{"compound": "cubic ordered InP0.875As0.125", "space_group": "F-43m, cubic", "method": "r2SCAN", "calculated direct gap E_g,dir [eV]": 0.889}
{"compound": "rhombohedral BaO3Ti", "space_group": "R3m, rhombohedral", "system": "+2.4% biaxial strain in the (0001) plane, other dimensions held", "expt.": "unstrained BaO3Ti (tetragonal, P4mm): smallest direct gap 3.13 eV (single crystal, 298 K, from k^2 extrapolation, optical absorption edge)", "method": "HSE06", "calculated direct gap E_g,dir [eV]": 4.622}
{"compound": "monoclinic HgMoO4", "space_group": "C2/c, monoclinic", "system": "-2.4% biaxial strain in the (100) plane", "method": "HSE06", "calculated direct gap E_g,dir [eV]": 3.735}
{"compound": "orthorhombic GeSi5", "space_group": "Imm2, orthorhombic", "system": "on the lattice of SnSi5", "method": "HSE06", "calculated direct gap E_g,dir [eV]": 1.802}
{"compound": "rutile SnO2", "space_group": "P42/mnm", "system": "+2.4% uniaxial strain along [100]", "expt.": "unstrained SnO2 (rutile, P42/mnm): band gap 3.8 eV (powder, UV-vis-NIR diffuse reflectance)", "method": "PBEsol", "calculated direct gap E_g,dir [eV]": 0.909}
{"compound": "rhombohedral Au2Br6LaRb", "space_group": "R3, rhombohedral", "system": "on the lattice of RbLaIn2Br6", "method": "AM05", "calculated direct gap E_g,dir [eV]": 1.842}
{"compound": "Ga2SiS", "space_group": "I-42d", "system": "+2% uniaxial strain along [100]", "method": "HSE06", "calculated direct gap E_g,dir [eV]": 2.103, "strain energy E_s [meV/atom]": 1.913, "uniaxial stress (tension positive) [GPa]": 1.439}
{"compound": "cubic BaNaO6WY", "space_group": "F-43m, cubic", "method": "HSE06", "calculated direct gap E_g,dir [eV]": 3.967}